Computed values

1. GeBi2Te4 (R-3m, No. 166), isolated sheet, 1 layer thick: LDA+SOC theoretical E_gap 0.42 eV [experiment: bulk GeBi2Te4 (R-3m): optical gap 0.23 eV (298 K)]
2. ordered CaCl1.5Br0.5 (11-20) surface (P-6m2, No. 187), 4.7 Å slab: revPBE+D3(BJ) theoretical E_gap 4.79 eV
3. ordered Sc0.5In0.5N (11-20) surface (R-3m, No. 166), 14.8 Å slab: hybrid DFT (HSE06) theoretical E_gap 1.46 eV
4. As2Sb2S3Te3 (010) surface (C2/m, No. 12), 6.0 Å slab: DFT-PBE (remark: doubtful: the gap is so narrow that the bands may be crossed or inverted) theoretical E_gap 0.03 eV
5. rock-salt YN (Fm-3m): BLYP theoretical E_gap 0.28 eV [experiment: band gap 1.5 eV]
6. wurtzite Si0.5Ge0.5 (11-20) surface, slab thickness 7.9 Å, H-passivated: DFT (r2SCAN) theoretical E_gap 2.01 eV [experiment: Si0.5Ge0.5 (alloy, amorphous): optical gap 1.45 eV (film, hydrogenated a-Si,Ge:H, about 50 at.% Ge, glow discharge, Tauc plot)]
7. delta′-NbN (P63/mmc), (11-20) surface, 6.0 Å film: DFT (r2SCAN) theoretical E_gap 0.00 eV [experiment: bulk NbN (phase not stated): band gap 0 eV (a metal, no gap)]
8. SnGe4 (C2/m): DFT-PBEsol theoretical E_gap 0.00 eV
9. Hf3S5Se (Cm), sheet, 2 layers: HSE06@PBE theoretical E_gap 1.74 eV [experiment: bulk Hf3S5Se (alloy, P-3m1): band gap 1.73 eV (300 K, optical absorption edge)]
10. Ru (ruthenium), slab model of the (111) surface, ~11 Å thick, outermost Ru replaced by Co: DFT-PBE theoretical E_gap 0.00 eV
11. thortveitite-type indium germanate (110) surface, 5.3 Å slab: DFT-PBE theoretical E_gap 1.56 eV [experiment: bulk In2Ge2O7 (C2/m): band gap 4.43 eV]
12. TaMoN2 (P-3m1), (10-10) surface, 10.0 Å film: optB88-vdW theoretical E_gap 0.00 eV
13. Al3P2As (Imm2), (010) surface, 5.9 Å film: HSE06@PBE theoretical E_gap 0.82 eV
14. Ni2AuSn (001) surface (Cmcm, No. 63), 6.4 Å slab: DFT-PBEsol theoretical E_gap 0.00 eV
15. BAlAsBi (11-20) surface (R3m, No. 160), 7.9 Å slab: DFT (LDA) theoretical E_gap 0.53 eV
16. Cu (copper) (Fm-3m, No. 225), (111) slab, 10.3 Å slab: DFT-PBE theoretical E_gap 0.00 eV [experiment: bulk Cu (Fm-3m): band gap 0 eV (a metal, no gap)]
17. Zn2HfSnO6 (R3, No. 146): HSE03 theoretical E_gap 4.23 eV
18. HfO2 (P42/nmc), (100) surface, 3.6 Å film: HSE06@PBE theoretical E_gap 5.69 eV [experiment: bulk HfO2 (phase not stated): band gap 5.8 eV (approximate)]
19. IrSe2 (C2/m): LDA (VWN) theoretical E_gap 0.00 eV [experiment: IrSe2 (Pnma): optical gap 1.0 eV (298 K, approximate)]
20. Hf4SeS3Te4 (P3m1, No. 156): DFT (LDA) theoretical E_gap 0.00 eV
21. Cs2PdC2 (11-20) surface (P-3m1, No. 164), 11.5 Å slab: HSE06@PBE theoretical E_gap 2.05 eV
22. ordered SnSe0.5Te0.5 (100) surface (C2/m, No. 12), 21.3 Å slab: hybrid DFT (HSE06) (remark: doubtful: the step to a band edge, which was taken from another method's bands, may not hold here) theoretical E_gap 0.00 eV
23. Ga3As2Sb (100) surface (I-4m2, No. 119), 10.3 Å slab: DFT-PBE theoretical E_gap 0.54 eV
24. ZrS2 (P21/c), (010) surface, 9.5 Å film: PBE0@PBE theoretical E_gap 2.43 eV [experiment: bulk ZrS2 (phase not stated): band gap 1.68 eV (indirect)]
25. GeSi3 (C2/m), (001) surface, 13.4 Å film, hydrogen-capped: vdW-DF-cx theoretical E_gap 0.96 eV
26. PbSbS2Br (100) surface (C2/m, No. 12), 13.7 Å slab: DFT (r2SCAN) theoretical E_gap 1.22 eV
27. GaAlAsSb (P3m1): hybrid DFT (HSE06) theoretical E_gap 1.09 eV
28. cubic zinc telluride: PBE+D3 theoretical E_gap 1.27 eV [experiment: band gap 2.3 eV (300 K)]
29. W2MoReS8, isolated sheet: DFT-PBE theoretical E_gap 0.00 eV
30. fluorite cadmium fluoride (111) surface, 15.6 Å slab: revTPSS theoretical E_gap 3.32 eV [experiment: bulk CdF2 (Fm-3m): band gap 8.0 eV (approximate value)]
31. CaMgGe4O10 (P1, No. 1): mBJ theoretical E_gap 4.69 eV
32. ordered Mg0.5Zn0.5O (11-20) surface (P-6m2, No. 187), 7.0 Å slab: DFT (LDA) theoretical E_gap 1.32 eV [experiment: Mg0.5Zn0.5O (alloy, P63mc): band gap 4.5 eV (film)]